DFT results

formula, space group, case, functional, remark, result, measured
AlB2-type yttrium diboride, -, -1% [112̄0] uniaxial strain, r2SCAN, -, "near-Fermi-level density of states (DOS, window half-width ≈ 0.2 eV) 0.288 states/eV per atom; Fermi velocity averaged over the Fermi surface 6.516 10⁵ m/s; polarization-averaged intraband plasma energy 5.258 eV; direction-averaged resistivity scaling figure of merit (ρ0λ) 12.00 10⁻¹⁶ Ω m²; energy relative to the unstrained structure 1.352 meV atom⁻¹; uniaxial stress (+ tensile, − compressive) -3.604 GPa", -
TaAl₂, "I4/mmm, #139", -, PBEsol, -, "near-Fermi-level density of states (DOS, window half-width ≈ 0.2 eV) 0.664 states/eV per atom; Fermi velocity averaged over the Fermi surface 5.268 10⁵ m/s", -
RhO2, P42/mnm, -1.5% biaxial strain in the (110) plane, PBEsol, -, "near-Fermi-level density of states (DOS, window half-width ≈ 0.2 eV) 0.574 states/eV per atom; polarization-averaged intraband plasma energy 3.759 eV; direction-averaged resistivity scaling figure of merit (ρ0λ) 11.12 10⁻¹⁶ Ω m²; energy relative to the unstrained structure 9.745 meV atom⁻¹; average of the two in-plane principal stresses (tension taken as positive) -10.48 GPa", -
cubic Laves phase HfW₂, -, -, PBE, -, "near-Fermi-level density of states (DOS, window half-width ≈ 0.2 eV) 0.413 states/eV per atom", -
elemental tantalum (Ta), "Im3̄m, #229", -, r2SCAN, -, "near-Fermi-level density of states (DOS, window half-width ≈ 0.2 eV) 1.251 states/eV per atom; Fermi velocity averaged over the Fermi surface 6.190 10⁵ m/s; polarization-averaged intraband plasma energy 8.844 eV; direction-averaged resistivity scaling figure of merit (ρ0λ) 4.331 10⁻¹⁶ Ω m²", plasma energy 6.2 eV
L12 LiAl₃, -, -, PBEsol, -, "near-Fermi-level density of states (DOS, window half-width ≈ 0.2 eV) 0.321 states/eV per atom; Fermi velocity averaged over the Fermi surface 11.58 10⁵ m/s; G_VRH 43.67 GPa; E_VRH 107.7 GPa; C11 128.7 GPa; C12 36.34 GPa", -
W, P6/mmm, -, AM05, -, "near-Fermi-level density of states (DOS, window half-width ≈ 0.2 eV) 1.278 states/eV per atom; Fermi velocity averaged over the Fermi surface 3.771 10⁵ m/s", -
TiMoC, "P3m1, #156", -, PBEsol, -, "near-Fermi-level density of states (DOS, window half-width ≈ 0.2 eV) 0.637 states/eV per atom; Fermi velocity averaged over the Fermi surface 2.080 10⁵ m/s; polarization-averaged intraband plasma energy 2.321 eV; ωp (basal plane) 2.303 eV; intraband plasma energy for polarisation parallel to the c axis 2.356 eV; direction-averaged resistivity scaling figure of merit (ρ0λ) 18.61 10⁻¹⁶ Ω m²", -
BAlNP, "Pmm2, #25", -, r2SCAN, -, "near-Fermi-level density of states (DOS, window half-width ≈ 0.2 eV) 0.162 states/eV per atom; Fermi velocity averaged over the Fermi surface 8.485 10⁵ m/s; polarization-averaged intraband plasma energy 5.705 eV; direction-averaged resistivity scaling figure of merit (ρ0λ) 14.74 10⁻¹⁶ Ω m²", -
NaZnGe, "P4/nmm, #129", -, WC, doubtful, "near-Fermi-level density of states (DOS, window half-width ≈ 0.2 eV) 0.283 states/eV per atom", -
Li₂AuGa, "F4̄3m, #216", -, SCAN, -, "near-Fermi-level density of states (DOS, window half-width ≈ 0.2 eV) 0.279 states/eV per atom; Fermi velocity averaged over the Fermi surface 10.99 10⁵ m/s", -
titanium(III) nitride (TiN), -, +2.4% [111] uniaxial strain, PBEsol, -, "near-Fermi-level density of states (DOS, window half-width ≈ 0.2 eV) 0.408 states/eV per atom; Fermi velocity averaged over the Fermi surface 7.194 10⁵ m/s; polarization-averaged intraband plasma energy 7.815 eV; ωp (basal plane) 7.915 eV; intraband plasma energy for polarisation parallel to the c axis 7.609 eV; direction-averaged resistivity scaling figure of merit (ρ0λ) 5.998 10⁻¹⁶ Ω m²", unstrained TiN (Fm-3m): plasma energy 7 eV
B2 MgY, -, -, r2SCAN, -, "near-Fermi-level density of states (DOS, window half-width ≈ 0.2 eV) 1.120 states/eV per atom; Fermi velocity averaged over the Fermi surface 3.435 10⁵ m/s", -
CsCl-type MgPd, -, -1% (001) biaxial strain, RPBE, -, "near-Fermi-level density of states (DOS, window half-width ≈ 0.2 eV) 0.419 states/eV per atom; polarization-averaged intraband plasma energy 7.264 eV; ωp (basal plane) 7.052 eV; intraband plasma energy for polarisation parallel to the c axis 7.671 eV; direction-averaged resistivity scaling figure of merit (ρ0λ) 8.698 10⁻¹⁶ Ω m²; basal-plane resistivity scaling figure of merit (ρ0λ) 8.744 10⁻¹⁶ Ω m²", -
vanadium metal (V), "Im3̄m, #229", -, PBE, -, "near-Fermi-level density of states (DOS, window half-width ≈ 0.2 eV) 1.798 states/eV per atom; Fermi velocity averaged over the Fermi surface 3.897 10⁵ m/s; polarization-averaged intraband plasma energy 8.064 eV; direction-averaged resistivity scaling figure of merit (ρ0λ) 3.495 10⁻¹⁶ Ω m²", plasma energy 5.16 eV (Drude fit by eye to infrared optical constants)
Ta₂VN₃, "P6̄m2, #187", constrained to the Ta₂NbN₃ lattice, r2SCAN, -, "near-Fermi-level density of states (DOS, window half-width ≈ 0.2 eV) 0.057 states/eV per atom", -
niobium dicarbide (NbC₂), "P6/mmm, #191", -, r²SCAN+D3(BJ), -, "near-Fermi-level density of states (DOS, window half-width ≈ 0.2 eV) 0.433 states/eV per atom; Fermi velocity averaged over the Fermi surface 8.493 10⁵ m/s", -
Nb₂AsC MAX phase, "P6₃/mmc, #194", -, rev-vdW-DF2, -, "near-Fermi-level density of states (DOS, window half-width ≈ 0.2 eV) 0.359 states/eV per atom", -
face-centered cubic elemental potassium, -, -, PBEsol, -, "near-Fermi-level density of states (DOS, window half-width ≈ 0.2 eV) 0.760 states/eV per atom; Fermi velocity averaged over the Fermi surface 8.116 10⁵ m/s; G_VRH 1.32 GPa; E_VRH 3.55 GPa; ΔE vs. BCC 1.99 meV atom⁻¹; polycrystalline Poisson's ratio ν (Hill average) 0.340", "K (Im-3m): Young's modulus 3.4 GPa, Poisson's ratio 0.381 (Voigt-Reuss-Hill average of measured elastic constants); K (bcc, Im-3m): shear modulus 1.27 GPa (90 K)"
CsCl-type PdIn, -, -, PBEsol, -, "near-Fermi-level density of states (DOS, window half-width ≈ 0.2 eV) 0.344 states/eV per atom; Fermi velocity averaged over the Fermi surface 10.61 10⁵ m/s; G_VRH 33.44 GPa; E_VRH 92.72 GPa; C11 156.1 GPa; C12 125.7 GPa", -
AuCu3-type YIn3, Pm-3m, +1.5% biaxial strain in the (001) plane, r2SCAN, -, "near-Fermi-level density of states (DOS, window half-width ≈ 0.2 eV) 0.423 states/eV per atom; Fermi velocity averaged over the Fermi surface 7.594 10⁵ m/s; polarization-averaged intraband plasma energy 6.350 eV; ωp (basal plane) 6.169 eV; intraband plasma energy for polarisation parallel to the c axis 6.697 eV; direction-averaged resistivity scaling figure of merit (ρ0λ) 11.97 10⁻¹⁶ Ω m²", -
A15 V₃Au, -, -, LDA, -, "near-Fermi-level density of states (DOS, window half-width ≈ 0.2 eV) 1.724 states/eV per atom", -
blue gold (AuIn₂), -, -0.8% (001) biaxial strain, PBE+D3, -, "near-Fermi-level density of states (DOS, window half-width ≈ 0.2 eV) 0.348 states/eV per atom; Fermi velocity averaged over the Fermi surface 11.51 10⁵ m/s; energy relative to the unstrained structure 0.388 meV atom⁻¹; average of the two in-plane principal stresses (tension taken as positive) -0.446 GPa", -
Mo₂AsB, "P6̄m2, #187", constrained to the Mo₂AsP lattice, PBEsol, -, "near-Fermi-level density of states (DOS, window half-width ≈ 0.2 eV) 0.468 states/eV per atom; Fermi velocity averaged over the Fermi surface 3.983 10⁵ m/s; polarization-averaged intraband plasma energy 3.827 eV; ωp (basal plane) 3.812 eV; intraband plasma energy for polarisation parallel to the c axis 3.858 eV; direction-averaged resistivity scaling figure of merit (ρ0λ) 14.94 10⁻¹⁶ Ω m²", -